First-principles data

| formula | symmetry | system | theory | remark | result | lab value |
|---|---|---|---|---|---|---|
| tetragonal Rb₂AsOF₅ | I4mm | - | r²SCAN | - | calculated direct gap Eg,dir 4.242 eV | - |
| Pb3Ta2O8 | R-3m | on the lattice of Ba3Ta2O8 | r²SCAN+rVV10 | - | calculated direct gap Eg,dir 3.643 eV | - |
| rhombohedral AuSiAs | R3m | - | GW (G0W0@r²SCAN) | - | calculated direct gap Eg,dir 1.953 eV | - |
| tetragonal Cu₂InGaS₄ | I4̄ | uniaxially strained by +1.5% along [110], zero transverse strain | HSE | - | calculated direct gap Eg,dir 1.658 eV; total energy per atom referenced to zero strain 1.713 meV/atom; σ_uniaxial (tensile > 0) 1.772 GPa | - |
| monoclinic CdInGaSe₂Te₂ | C2 | - | HSE | - | calculated direct gap Eg,dir 1.768 eV | - |
| hexagonal CaGaAsO | P6₃mc | - | HSE | - | calculated direct gap Eg,dir 2.518 eV; hole effective mass (harmonic mean over directions) 0.232 m0 | - |
| rhombohedral Au₈SF₆ | R3̄ | - | B3LYP+SOC | - | calculated direct gap Eg,dir 1.784 eV | - |
| rhombohedral Cd₂Mg₂SeTe₃ | R3m | - | MS1 | - | calculated direct gap Eg,dir 1.502 eV | - |
| monoclinic SiSSe | C2/m | (001)-plane biaxial strain: -4.5% | LDA+SOC | - | calculated direct gap Eg,dir 2.386 eV | - |
| tetragonal Ga₂Se₃ | I4₁md | - | DD-RSH-CAM | - | calculated direct gap Eg,dir 3.308 eV | Ga2Se3 (α, sphalerite, F-43m): smallest direct gap = 2.1 eV |
| SrTe | P63/mmc | - | GGA-PBEsol | - | calculated direct gap Eg,dir 1.905 eV | SrTe (Fm-3m): smallest direct gap = 3.6 eV (optical spectroscopy) |
| rhombohedral SrBi₂ZrO₆ | R3̄ | in the CaBi₂ZrO₆ lattice | HSE | - | calculated direct gap Eg,dir 3.577 eV | - |
| tetragonal Cu₂GaAsSe₄ | I4̄2m | - | r²SCAN | doubtful: the gap is so narrow that the bands may be crossed or inverted | calculated direct gap Eg,dir 0.551 eV | - |
| Ba3Sc2Cu2O5S2 | I4/mmm | - | HSE | - | calculated direct gap Eg,dir 2.990 eV | band gap = 3.27 eV (powder, diffuse reflectance) |
| monoclinic KAgCdS₂ | P2/c | - | HSE | - | calculated direct gap Eg,dir 3.296 eV | KAgCdS2 (alloy, P-3m1): band gap = 1.92 eV (diffuse reflectance) |
| trigonal NaCaLaBr₆ | P3 | (112̄0)-plane biaxial strain: -2.25% | LDA | - | calculated direct gap Eg,dir 3.143 eV | - |
| tetragonal perovskite PbTiO₃ | - | uniaxially strained by -2.4% along [100] | DSH | - | calculated direct gap Eg,dir 4.115 eV | - |
| tetragonal ZnCN₂ | I4̄2d | uniaxially strained by -0.5% along [110] | r²SCAN | - | calculated direct gap Eg,dir 4.268 eV | - |
| trigonal InSiCN | P3m1 | - | GGA-PBEsol | - | calculated direct gap Eg,dir 1.551 eV | - |
| CuPbAsO4 | P-1 | -0.75% biaxial strain in the (001) plane | DD-r²SCANH | - | calculated direct gap Eg,dir 4.223 eV | - |
| monoclinic Rb₂Cs₂ThO₄ | C2/m | - | DD-r²SCANH | - | calculated direct gap Eg,dir 4.368 eV | - |
| orthorhombic SiO₂ | Pnma | - | HSE | - | calculated direct gap Eg,dir 8.133 eV | SiO2 (P42/mnm): optical gap = 8.75 eV (single crystal, 290 K, optical absorption threshold) |
| tetragonal Rb₂Li₂SeTe | P4mm | in the K₂Li₂SeTe lattice | PBEsol+D3(BJ) | - | calculated direct gap Eg,dir 2.836 eV | - |
| MgZn3Te4 | P-43m | -1.5% biaxial strain in the (110) plane | GW (G0W0@PBE) | - | calculated direct gap Eg,dir 2.231 eV | unstrained MgZn3Te4 (alloy, F-43m): band gap = 2.4 eV (UV-vis-NIR transmittance) |
| monoclinic K₂CaTiS₄ | P2/m | - | HSE | - | calculated direct gap Eg,dir 1.382 eV | - |
| SrSnSO6 | P312 | - | GGA-PBEsol | - | calculated direct gap Eg,dir 3.016 eV | - |
| orthorhombic InTaO₄ | Cmmm | uniaxially strained by +1% along [100] | DD-RSH-CAM | - | calculated direct gap Eg,dir 4.969 eV | - |
| In2C | P63/mmc | - | HSE | doubtful | calculated direct gap Eg,dir 0.325 eV | - |
| Mg3ZnO4 | P-6m2 | - | HSE | - | calculated direct gap Eg,dir 4.522 eV | - |
| monoclinic BaBeGeO₄ | Cm | in the BaBeSiO₄ lattice | AM05 | - | calculated direct gap Eg,dir 4.364 eV | - |
| rhombohedral Cd₂Sc₃InO₈ | R3̄m | (0001)-plane biaxial strain: -3.6% | HSE | - | calculated direct gap Eg,dir 4.123 eV | - |
| tetragonal AgCu₂VSe₄ | P4̄2m | - | r²SCANh | - | calculated direct gap Eg,dir 1.881 eV | - |